Computed values

When Ag16BiGa7B8S32 (space group P1) (no spin) is calculated with r²SCANh, the average volume per atom is 19 A^3/atom.
We ran DFT-r2SCAN on orthorhombic Sc$_{3}$AsS (space group Pnma, no. 62) and found that its average volume per atom is 19 A^3/atom.
When tetragonal ZrZn$_{8}$Ag$_{16}$Si$_{7}$Se$_{32}$ (space group I$\bar{4}$, no. 82) is calculated with r²SCANh, the average volume per atom is 24 A^3/atom.
We ran DFT-r2SCAN on orthorhombic SnCaBa (space group Pnma, no. 62) and found that its average volume per atom is 38 A^3/atom.
When cubic Pd$_{2}$Pr$_{2}$O$_{7}$ (space group Fd$\bar{3}$m, no. 227) is calculated with DFT-r2SCAN, the average volume per atom is 13 A^3/atom.
We ran r²SCAN+rVV10 on tetragonal Nb$_{4}$Ta$_{4}$Ti (space group I4/mmm, no. 139) and found that its average volume per atom is 18 A^3/atom.
We ran DFT-PBEsol on Er₆CoTe₂ (space group Amm2, orthorhombic) and found that its average volume per atom is 24 A^3/atom.
We ran r²SCAN+D4 on NbSe3 (space group P21/m) and found that its average volume per atom is 22 A^3/atom. Measurements on it find a volume of 21.30 Å³/atom (diffraction).
When orthorhombic GaCa$_{2}$PN$_{4}$ (space group Pmn2$_{1}$, no. 31) is calculated with DFT-r2SCAN, the average volume per atom is 13 A^3/atom.
We ran DFT-r2SCAN on monoclinic MnSiB (space group P2$_{1}$/m, no. 11) and found that its average volume per atom is 10 A^3/atom.
We ran DFT-r2SCAN on orthorhombic Zn$_{3}$Rb$_{2}$S$_{4}$ (space group Ibam, no. 72) and found that its average volume per atom is 24 A^3/atom.
When trigonal CrGdTeO$_{6}$ (space group P$\bar{3}$1c, no. 163) is calculated with DFT-r2SCAN, the average volume per atom is 13 A^3/atom.
We ran r²SCAN+rVV10 on tetragonal strontium hexafluorophosphate (space group P$\bar{4}$m2, no. 115) and found that its average volume per atom is 14 A^3/atom.
When tetragonal Pd$_{5}$MgS (space group P4/mmm, no. 123) is calculated with DFT-r2SCAN, the average volume per atom is 15 A^3/atom.
When tetragonal GaInAg$_{2}$S$_{4}$ (space group I$\bar{4}$, no. 82) is calculated with DFT-HSE06, the average volume per atom is 23 A^3/atom.
We ran DFT-r2SCAN on rhombohedral Co$_{24}$CS$_{32}$ (space group R$\bar{3}$m, no. 166) (ISPIN = 1) and found that its average volume per atom is 14 A^3/atom.
We ran r²SCAN+rVV10 on Hg3ZnSe4 (space group I-42m) and found that its average volume per atom is 27 A^3/atom.
When hexagonal Au$_{3}$CsSi$_{2}$ (space group P6/mmm, no. 191) is calculated with DFT-r2SCAN, the average volume per atom is 22 A^3/atom.
We ran DFT-HSE06 on monoclinic zinc tungstate (space group P2/c, no. 13) and found that its average volume per atom is 11 A^3/atom. Experimentally, it has a volume of 11.03 Å³/atom (diffraction).
When GeNbTe6 (space group P21/m) (no spin) is calculated with r²SCAN+rVV10, the average volume per atom is 29 A^3/atom.
When cubic IrBa$_{2}$O$_{6}$ (space group Fm$\bar{3}$m, no. 225) is calculated with DFT-r2SCAN, the average volume per atom is 15 A^3/atom.
When Bi₂IrO₆ (space group P4₂/mnm, tetragonal) is calculated with DFT-r2SCAN, the average volume per atom is 14 A^3/atom.
When cubic Pd$_{6}$MgSb (space group Fm$\bar{3}$m, no. 225) is calculated with DFT-r2SCAN, the average volume per atom is 16 A^3/atom.
We ran DFT-r2SCAN on monoclinic Ti$_{3}$Se$_{4}$ (space group C2/m, no. 12) and found that its average volume per atom is 20 A^3/atom.
We ran r²SCAN+rVV10 on wurtzite cadmium selenide (space group P6$_{3}$mc, no. 186) and found that its average volume per atom is 28 A^3/atom. In the lab, it shows a volume of 28.05 Å³/atom (diffraction).
We ran DFT-HSE06 on chalcopyrite zinc tin phosphide and found that its average volume per atom is 23 A^3/atom.
We ran r²SCAN+rVV10 on Ag2CdGeTeSe3 (space group P1) and found that its average volume per atom is 27 A^3/atom.
When triclinic W$_{12}$Al$_{7}$PdO$_{48}$ (space group P1, no. 1) is calculated with DFT-r2SCAN, the average volume per atom is 15 A^3/atom.
When tetragonal Ir$_{5}$Hf$_{3}$B$_{2}$ (space group P4/mbm, no. 127) is calculated with r²SCAN+rVV10, the average volume per atom is 14 A^3/atom. Experiment gives Ir5Hf3B2 (P4/mbm) a volume of 14.25 Å³/atom (diffraction).
We ran r²SCAN+rVV10 on orthorhombic GaZnON (space group Pmn2$_{1}$, no. 31) and found that its average volume per atom is 11 A^3/atom.
We ran DFT-r2SCAN on HgCrO4 (space group Cmcm) and found that its average volume per atom is 15 A^3/atom.
When orthorhombic SnPt$_{2}$Sr$_{2}$ (space group Fdd2, no. 43) is calculated with DFT-r2SCAN, the average volume per atom is 25 A^3/atom.